[PBE+D3(BJ)] TiSnSe4 (P2/m): atomic volume = 23 Å³ per atom
[r2SCAN] BAl2P2As (Imm2): atomic volume = 18 Å³ per atom
[r2SCAN] CdMgSTe (P3m1): atomic volume = 29 Å³ per atom
[PBEsol] ordered FeTe₁.₅S₀.₅ (Pm): atomic volume = 19 Å³ per atom
[MACE-MPA-0 (machine-learned potential)] La₂MnFeSn₂ (P4̄m2): atomic volume = 26 Å³ per atom
[SevenNet-0 (machine-learned potential)] GaInO₃ (R3̄): atomic volume = 12 Å³ per atom; vs expt.: GaInO3 (P63/mmc): volume 11.42 Å³/atom (diffraction)
[SevenNet-0 (machine-learned potential)] tetragonal yttrium oxychloride (P4/nmm): atomic volume = 17 Å³ per atom; vs expt.: volume 16.75 Å³/atom (diffraction)
[SevenNet-0 (machine-learned potential)] InAlS₃ (R3c): atomic volume = 20 Å³ per atom
[PET-OMat-S (machine-learned potential)] C14 ScOs₂: atomic volume = 17 Å³ per atom
[PBEsol] LuThAl₆ (P6̄m2): atomic volume = 20 Å³ per atom
[SevenNet-0 (machine-learned potential)] Ni₂O₃ (nickel(III) oxide) (R3̄c): atomic volume = 10 Å³ per atom
[SevenNet-l3i5 (machine-learned potential)] CrB₄ (chromium tetraboride) (Immm): atomic volume = 7 Å³ per atom; vs expt.: volume 7.48 Å³/atom (293 K, diffraction)
[PBE] Lu₂TaNbO₈ (P2): atomic volume = 12 Å³ per atom
[SevenNet-l3i5 (machine-learned potential)] Ge₂ZrTiO₈ (C222): atomic volume = 12 Å³ per atom
[PET-OMAD-S (machine-learned potential)] InGaAl₃B₃N₈ (Pm): atomic volume = 9 Å³ per atom
[PBE] ordered YAl₀.₅In₂.₅ (I4/mmm): atomic volume = 24 Å³ per atom
[PET-OMat-S (machine-learned potential)] GaAlO₃ (R3c): atomic volume = 9 Å³ per atom
[PBEsol] anhydrite (calcium sulfate) (Cmcm): atomic volume = 13 Å³ per atom; vs expt.: volume 12.73 Å³/atom (diffraction)
[CHGNet 0.3.0 (machine-learned potential)] AlB₂N₃ (Cc): atomic volume = 9 Å³ per atom
[PBE+D4] BaCl2 (P-62m): atomic volume = 30 Å³ per atom; vs expt.: BaCl2 (Fm-3m): volume 32.95 Å³/atom (diffraction)
[MACE-MPA-0 (machine-learned potential)] InGaAl2O6 (R3): atomic volume = 10 Å³ per atom
[MACE-MPA-0 (machine-learned potential)] MnFeNi₂ (Pmmm) (remark: not the ground state): atomic volume = 12 Å³ per atom
[GFN1-xTB (tight binding)] Al2PAs (R3m): atomic volume = 21 Å³ per atom
[LDA] ordered InAs₀.₂₅P₀.₇₅ (P4̄3m): atomic volume = 25 Å³ per atom